{"compound": "antifluorite Mg2Ge", "space_group": "Fm-3m", "method": "DFT (r2SCAN)", "cell volume per atom [Å^3/atom]": 21.5}
{"compound": "ZnSc2S4", "space_group": "Fd-3m", "method": "MACE-MPA-0 (machine-learned potential)", "cell volume per atom [Å^3/atom]": 21.0}
{"compound": "Ta4ScLuY2O16", "space_group": "C2, No. 5", "method": "MACE-MPA-0 (machine-learned potential)", "cell volume per atom [Å^3/atom]": 12.2}
{"compound": "trigonal Se", "measured": "volume 27.26 Å³/atom (diffraction)", "method": "PET-OMAD-S+D3(BJ) (machine-learned potential)", "cell volume per atom [Å^3/atom]": 22.4}
{"compound": "C49 ZrSi2", "measured": "volume 16.79 Å³/atom (diffraction)", "method": "SevenNet-0 (machine-learned potential)", "cell volume per atom [Å^3/atom]": 16.9}
{"compound": "VTa5N6", "space_group": "P-6, No. 174", "method": "SCAN", "cell volume per atom [Å^3/atom]": 11.0}
{"compound": "Mo3W", "space_group": "P4/mmm, No. 123", "method": "DFT (PBE)", "cell volume per atom [Å^3/atom]": 15.9}
{"compound": "Si2GeO6", "space_group": "C222, No. 21", "method": "DFT (r2SCAN)", "cell volume per atom [Å^3/atom]": 14.5}